{"formula": "Pt6TiCa", "sg": "#123", "xc": "PET-MAD-S 1.6 (machine-learned potential)", "mean atomic volume [Å³/atom]": 16}
{"formula": "η-Sn4Au", "sg": "#68", "case": "sheared by +4.5% between the [010] and [001] axes", "xc": "DFT (r2SCAN)", "mean density of states in a window of roughly ±0.2 eV centred on E_F [states/eV per atom]": 0.415, "shear stress σ_s [GPa]": 0.398}
{"formula": "anatase titanium dioxide", "case": "sheared by +2.25% between the [001] and [100] axes", "xc": "GLLB-SC", "electron effective mass m* [m_e]": 0.81, "expt.": "unstrained TiO2 (anatase, I41/amd): electron mass 1 m_e (approximate)"}
{"formula": "Cu2Pt3Ba", "sg": "#191", "case": "uniaxial strain ε = -1.2% along [0001]", "xc": "PET-OMAD-S (machine-learned potential)", "mean atomic volume [Å³/atom]": 18}
{"formula": "CaIrO3-type magnesium metagermanate", "case": "(001)-plane biaxial strain: +1%", "xc": "DFT (PBEsol)", "calculated bandgap [eV]": 2.5, "expt.": "unstrained MgGeO3 (Pbca): optical gap 5.68 eV (polycrystal, 295 K, diffuse reflectance)"}
{"formula": "ordered Sr0.5Ca0.5As2O4", "sg": "#8", "xc": "r2SCAN+D3(BJ)", "formation enthalpy [eV/atom]": -2.0}
{"formula": "SnMg2Se4", "sg": "#121", "xc": "hybrid DFT (HSE06)", "elastic constant C33 [GPa]": 37.49, "elastic constant C44 [GPa]": 20.92, "Poisson's ratio (Voigt–Reuss–Hill average)": 0.290, "longitudinal acoustic velocity (polycrystalline average) [km s⁻¹]": 3.293, "transverse elastic wave velocity in the polycrystal [km s⁻¹]": 1.790, "Debye characteristic temperature from elastic data [K]": 193.3}
{"formula": "Cd3STe2", "sg": "#44", "xc": "WC", "electron effective mass m* [m_e]": 0.07}
{"formula": "tetragonal silicon disulfide", "case": "under 6 GPa pressure", "xc": "hybrid DFT (HSE06)", "calculated bandgap [eV]": 3.4}
{"formula": "vanadium tetraphosphide (VP4)", "sg": "#15", "case": "(100)-plane biaxial strain: +1%", "xc": "PET-MAD-S 1.6 (machine-learned potential)", "strain energy per atom [meV atom⁻¹]": 2.029, "mean biaxial stress (tension positive) [GPa]": 2.068}
{"formula": "Cu2SiTe4", "sg": "I-42m", "xc": "MACE-MPA-0 (machine-learned potential)", "elastic constant C44 [GPa]": 9.82, "Poisson's ratio (Voigt–Reuss–Hill average)": 0.348, "longitudinal acoustic velocity (polycrystalline average) [km s⁻¹]": 2.554, "transverse elastic wave velocity in the polycrystal [km s⁻¹]": 1.234, "Debye characteristic temperature from elastic data [K]": 135.5}
{"formula": "Cu5Ni3", "sg": "#99", "xc": "DFT (PBEsol)", "unit-cell parameter a [Å]": 3.522, "unit-cell parameter c [Å]": 7.073, "ρ [g/cm3]": 9.344, "mean nearest-neighbour distance [Å]": 2.471}